trigonal lithium niobate, (112̄0) surface, 10.3 Å thick film by r²SCAN+rVV10 → computed lowest direct band-gap energy E_dir 3.611 eV [measured: bulk LiNbO3 (R3c): smallest direct gap = 4.12 eV (optical absorption)]
PdIrGe₂ in Pmc2₁, orthorhombic by PET-OMat-S (machine-learned potential) → formation energy per atom -0.40 eV per atom
zinc-blende AlAs in F-43m, Te substituting for As, 1 in 16 by PBEsol (remark: doubtful: it includes the strain energy of another functional's geometry) → ΔE_sub 1.14 eV
Ga3AlP2As2 in P3m1 by PBEsol → computed largest spacing between adjacent energy levels near the Fermi level 0.985 eV, computed highest occupied to lowest unoccupied eigenvalue gap 0.985 eV
OsRu₃ in Imm2, orthorhombic by r2SCAN (remark: doubtful: it includes the strain energy of another functional's geometry) → mixing enthalpy (reference states: Os and Ru, both in space group P63/mmc) -7.946 meV per atom
MoSiC₂ in P6₃mc, hexagonal, (112̄0) surface, 4.7 Å thick film by rev-vdW-DF2 (remark: doubtful: it includes the strain energy of another functional's geometry) → specific surface energy 2.03 J m⁻²
Zr3CN in R3c, O substituting for N, 1 in 6 by PBEsol → density of states N(E) averaged over approximately E_F ± 0.4 eV 0.583 states/eV per atom
tetra-auricupride (CuAu) by LDA → density of states N(E) averaged over approximately E_F ± 0.2 eV 0.315 states/eV per atom, mean magnitude of the group velocity on the Fermi surface 11.08 10⁵ m/s
Al₂RhLi in Fm3̄m, cubic by PET-MAD-S 1.6 (machine-learned potential) → V/N 13.5 Å3/atom [measured: volume = 13.35 Å³/atom (diffraction)]
wurtzite ZnO in P63mc, (10-10) surface, 8.5 Å film by PBE → ionization potential (IP) 5.82 eV [measured: ionisation energy = 7.82 eV ((10-10) face)]
LiCaP in P31m, In substituting for Li, 1 in 9 by r2SCAN → unit-cell parameter a 6.993 Å, lattice parameter c 4.182 Å, average nearest-neighbor distance at the 12-coordinate dopant site 3.106 Å, ΔV_atom/V_atom 2.793 %
Hg₆Si₂O₇, Zn at the Hg position (ZnHg) (site 2 of 2) in a sheet, with 16.7% zinc by PBEsol → ionization potential (IP) 5.64 eV
Ga₄CdAs₄Se in R3m, rhombohedral, (112̄0) surface, 4.1 Å thick film by PBE → specific surface energy 0.37 J m⁻²
GaInO₃ in R3c, rhombohedral by LDA → harmonic average of the effective mass of holes over crystal directions 1.573 m_e
ordered GaSe₀.₂₅S₀.₇₅ in Cm, monoclinic, free-standing 2D crystal, 2L by r²SCAN+D3(BJ) (remark: doubtful) → electron affinity 3.74 eV
LaCoSi, (100) film, about 8 Å thick (on the ordered crystal's own axes) by PBE → work function Φ 3.00 eV
ordered InSe₀.₅S₀.₅ in P3̄m1, trigonal by SevenNet-0+D3(BJ) (machine-learned potential) (remark: without LO-TO splitting) → maximum zone-center phonon frequency (no LO-TO splitting) 280 cm-1
cotunnite-type barium bromide, (001) surface, 14.8 Å thick film by PBE0@PBE → computed energy band gap 6.30 eV
Al₂Ga₂PN₃ in Fmm2, orthorhombic, (110) surface, 9.5 Å thick film by HSE06@PBE → ionization potential (IP) 5.05 eV
sanmartinite (zinc tungstate) by PBE → V/N 11.4 Å3/atom [measured: volume = 11.07 Å³/atom (293 K, diffraction)]
RuB2 in Pmmn, (100) surface, 11.4 Å film by PBE → work function Φ 5.03 eV
ordered Sn₀.₅Si₀.₅O₂ in Pmn2₁, orthorhombic, (100) surface, 7.4 Å thick film by TPSS → computed energy band gap 0.76 eV
ordered Sc₀.₅Al₀.₅N in P4/mmm, tetragonal, (110) surface, 10.7 Å thick film by PBE → computed energy band gap 1.32 eV
ZnPt₃, slab model of the (111) surface, thickness of about 9 Å, with substitution of the outermost Zn by Al by r2SCAN → density of states N(E) averaged over approximately E_F ± 0.2 eV 0.786 states/eV per atom
ordered Cs₀.₅Rb₀.₅H in R3̄m, rhombohedral, (112̄0) surface, 6.6 Å thick film by WC → electron affinity 1.08 eV
NiCoRuGe₆ in Imm2, orthorhombic, (110) surface, 9.8 Å thick film by rev-vdW-DF2 → density of states N(E) averaged over approximately E_F ± 0.2 eV 0.607 states/eV per atom
HfSSe in P3m1, Te substituting for S (site 3 of 3), 1 in 12 by LDA (remark: doubtful: it includes the strain energy of another functional's geometry) → ΔE_sub 1.42 eV
Al₄Ru₃Ni in Im3̄m, cubic by r2SCAN → transverse acoustic velocity v_T in polycrystalline form 4.042 km s⁻¹, Debye temperature Θ_D from the average sound velocity 569.9 K
LiRuIn2 in Fm-3m, Pb substituting for In, 1 in 16 by PBE → density of states N(E) averaged over approximately E_F ± 0.4 eV 0.516 states/eV per atom
OsRuFe6C8 in R3 by PBE (remark: doubtful: it includes the strain energy of another functional's geometry) → formation energy per atom 0.58 eV per atom
VTaO₅ in P2₁/m, monoclinic, (010) surface, 9.3 Å thick film by LDA+U (remark: doubtful: it includes the strain energy of another functional's geometry) → specific surface energy 0.94 J m⁻²
Hf₄S₇O in P1, triclinic by SevenNet-l3i5 (machine-learned potential) → bulk elastic modulus 84 GPa